Computed values

double perovskite Ba2MnMoO6 was studied in vdW-DF-cx (remark: doubtful), where its volume equals 13 A^3/atom. Measurements on it find a volume of 13.62 Å³/atom (diffraction).
MgZnSSe [R3m] was studied in PET-MAD-S 1.6 (machine-learned potential), where its volume equals 23 A^3/atom.
TaRuFeIn [F-43m, no. 216] was studied in HSE06, where its volume equals 15 A^3/atom.
Within rev-vdW-DF2, InGa7Te2Se6 [P3m1] (at 6 GPa) is found to have a volume of 23 A^3/atom.
Within BEEF-vdW, LiYbCu2P2 [P-3m1] is found to have a volume of 15 A^3/atom.
LaCdPb [P63mc, no. 186] was studied in PET-MAD-S 1.6 (machine-learned potential), where its volume equals 28 A^3/atom.
Within r2SCAN, BaLi2GeS4 [I-42m, no. 121] is found to have a volume of 23 A^3/atom.
CaAg2PbSSe3 [P1] was studied in PBEsol, where its volume equals 24 A^3/atom.
V2MoSe4Te2 [P-6m2] was studied in rev-vdW-DF2, where its volume equals 22 A^3/atom.
Sr2SiS4 [P21/m] was studied in HSE06, where its volume equals 25 A^3/atom.
Within r2SCAN, Ir4CuAl3 [Pmmm, no. 47] (at 1.5 GPa) is found to have a volume of 13 A^3/atom.
Within r2SCAN+D3(BJ), distorted 1T-niobium ditelluride is found to have a volume of 26 A^3/atom. Experiment gives it a volume of 26.20 Å³/atom (diffraction).
Within r2SCAN, orthorhombic perovskite cadmium titanium oxide [Pnma, no. 62] is found to have a volume of 11 A^3/atom. Experiment gives CdTiO3 (Pna21) a volume of 11.03 Å³/atom (diffraction).
GeSiC3 [Imm2] was studied in PBEsol, where its volume equals 10 A^3/atom.
ordered CaNbSn0.5Ge0.5 [Cmcm, no. 63] (-0.5% uniaxial strain along [010]) was studied in r2SCAN, where its volume equals 23 A^3/atom.
TiMoCo3Pt3 [P-4m2, no. 115] (-2.25% biaxial strain in the (001) plane) was studied in PET-OMat-S (machine-learned potential), where its volume equals 13 A^3/atom.
Within PET-OMat-S (machine-learned potential), Mn4As3 [C2/m, no. 12] (remark: not the ground state) is found to have a volume of 15 A^3/atom.
Within MACE-MPA-0 (machine-learned potential), bismuth oxide fluoride (BiOF) [R-3m, no. 166] is found to have a volume of 16 A^3/atom. As measured, BiOF (P4/nmm) has a volume of 14.57 Å³/atom (diffraction).
MnReB8 [P2/m, no. 10] was studied in HSE06 (remark: doubtful), where its volume equals 8 A^3/atom.
Within GFN1-xTB (tight binding), Ti4InCN2 [P-6m2, no. 187] is found to have a volume of 10 A^3/atom.
Li3LaAg4 [R-3m, no. 166] was studied in PET-OMAD-S (machine-learned potential), where its volume equals 19 A^3/atom.
Ba2MgAgAl4 [C2/m] was studied in PBEsol, where its volume equals 27 A^3/atom.
Within LAK, ScGaAl2O6 [P-3m1] is found to have a volume of 10 A^3/atom.
chromium hexafluoride (CrF6) [R-3, no. 148] was studied in rev-vdW-DF2, where its volume equals 13 A^3/atom.